Simulation summary

* Zr₂PbMgS₆ (space group Pmm2, orthorhombic), +0.5% isotropic strain within the (100) plane: DFT (PBEsol) cell parameter a 4.307 Å, b-axis length 10.01 Å, c lattice constant 6.322 Å, mass density 3.693 g/cc, ⟨dNN⟩ 2.440 Å, shortest Zr–X distance (X in the first shell) 2.320 Å
* CuCaGeSe₃ (space group P-6, hexagonal): PET-OMat-S (machine-learned potential) E_f -0.5 eV atom⁻¹
* HfZrO4 (space group Pc), -0.5% uniaxial strain along [100]: MACE-MPA-0+D3(BJ) (machine-learned potential) energy difference ΔE with respect to the unstrained lattice 0.176 meV/atom, σ (uniaxial, tension positive) -0.951 GPa
* Li2Fe3TeO8 (space group P63mc), at 3 GPa: DFT (PBE) ΔV/V -3.283 %
* MoKS₂ (space group P-1, triclinic): SCAN (remark: doubtful) harmonic mean of the directional hole effective masses 2.581 m_0
* SbNiS₃ (space group C2/m, monoclinic), P = 1.5 GPa: optB86b-vdW D(E) averaged from about 0.2 eV below to about 0.2 eV above EF 0.480 states/eV per atom
* In₄N₂PSb (space group Cm, monoclinic): PET-OMat-S (machine-learned potential) bulk modulus B0 61 GPa
* RhIr (space group Pmm2, orthorhombic): r2SCAN meta-GGA volume 14 Å3/atom
* Sb2O3, sheet: PBEsol+D3(BJ) ionization potential 5.7 eV
* AlBAs2 (space group R3m): PBE0@PBE calculated E_gap 1.7 eV
* 4H-SiC, +1.2% isotropic strain within the (0001) plane: HSE06@PBE calculated E_gap 3.2 eV; vs measured: unstrained SiC (4H polytype, P63mc): band gap 3.26 eV
* Pt₅Cr₃Ta₄ (space group Amm2, orthorhombic): DFT (PBE) volume 16 Å3/atom
* Ba2OCl2 (space group Cmmm): DFT-LDA volume 26 Å3/atom
* Mn₃WO₈ (space group C2/m, monoclinic): PET-OMat-S (machine-learned potential) (remark: without LO-TO splitting) highest optical phonon frequency at Γ 796 cm-1
* Nb₈C₃N₅ (space group Pmmm, orthorhombic): PET-MAD-S 1.6 (machine-learned potential) bulk modulus B0 261 GPa
* ordered Ga₀.₅Sc₀.₅N (space group P3m1, trigonal), lattice parameters set to GaAlN₂ values: MACE-MPA-0 (machine-learned potential) (remark: without LO-TO splitting) highest optical phonon frequency at Γ 702 cm-1
* CuPbK₂I₆ (space group Fm-3m, cubic): revPBE volume 44 Å3/atom
* ordered Sn₀.₇₅Ge₀.₂₅O₂ (space group P2/m, monoclinic): DFT (PBE) harmonic mean of the directional hole effective masses 1.523 m_0
* Zr₂SrPbO₆ (space group Amm2, orthorhombic), lattice parameters set to BaSrZr₂O₆ values: DFT (PBEsol) calculated Eg^dir 3.631 eV
* MoTaS₂Te₂ (space group P3m1, trigonal), P = 1 GPa: PBE+D3(BJ) volume 21 Å3/atom
* Sn₂FeMn₅ (space group Amm2, orthorhombic), uniaxially strained by +1% along [010]: DFT (PBEsol) D(E) averaged from about 0.2 eV below to about 0.2 eV above EF 0.803 states/eV per atom, spin polarisation near the Fermi level 20.05 %, maximum local spin moment 1.638 Bohr magnetons, energy difference ΔE with respect to the unstrained lattice 0.824 meV/atom, σ (uniaxial, tension positive) 1.989 GPa
* Al₃P₂As (space group C222, orthorhombic), +1.6% isotropic strain within the (001) plane: GFN1-xTB (tight binding) energy difference ΔE with respect to the unstrained lattice 3.138 meV/atom, half-trace of the in-plane stress tensor (compression negative) 1.436 GPa
* MnSbO3 (space group R3m), -3% biaxial strain in the (0001) plane: DFT (PBEsol) (remark: doubtful) D(E) averaged from about 0.2 eV below to about 0.2 eV above EF 0.151 states/eV per atom, spin polarisation near the Fermi level 74.13 %, energy difference ΔE with respect to the unstrained lattice 19.12 meV/atom
* InGa2AlO6 (space group R3), -3% uniaxial strain along [0001]: HSE06@PBE calculated Eg^dir 4.546 eV
* GeSi₂N₄ (space group Pm, monoclinic), uniaxially strained by +2% along [010]: GFN1-xTB (tight binding) calculated Eg^dir 3.897 eV
* InAl2P2As (space group I-4m2), on the lattice of InGa2P2As: DFT (PBEsol) shear modulus (VRH average) 38.79 GPa, VRH-averaged elastic modulus E 99.72 GPa, second-order elastic constant C11 138.3 GPa, second-order elastic constant C12 34.87 GPa, second-order elastic constant C13 59.81 GPa
* beta-NaS: DFT (PBEsol) (remark: doubtful) harmonic mean of the directional hole effective masses 0.893 m_0
* AlIn₂SbAs₂ (space group Imm2, orthorhombic): PET-MAD-S 1.6 (machine-learned potential) volume 29 Å3/atom
* NiCo₃Si₈ (space group R-3m, rhombohedral), -3% isotropic strain within the (0001) plane: DFT-LDA D(E) averaged from about 0.4 eV below to about 0.4 eV above EF 0.251 states/eV per atom, energy difference ΔE with respect to the unstrained lattice 26.43 meV/atom, half-trace of the in-plane stress tensor (compression negative) -11.69 GPa
* BiGaZr₂ (space group Amm2, orthorhombic), applied [001]–[010] shear of +3%: DFT-LDA D(E) averaged from about 0.2 eV below to about 0.2 eV above EF 0.357 states/eV per atom, ⟨vF⟩ 3.758 10⁵ m/s, energy difference ΔE with respect to the unstrained lattice 1.783 meV/atom, shear stress τ 0.926 GPa
* TaWC₂ (space group P4/mmm, tetragonal): DFT-LDA D(E) averaged from about 0.2 eV below to about 0.2 eV above EF 0.389 states/eV per atom, ⟨vF⟩ 8.405 10⁵ m/s
* HfZrSnS6 (space group P3m1): DFT (PBE) volume 22 Å3/atom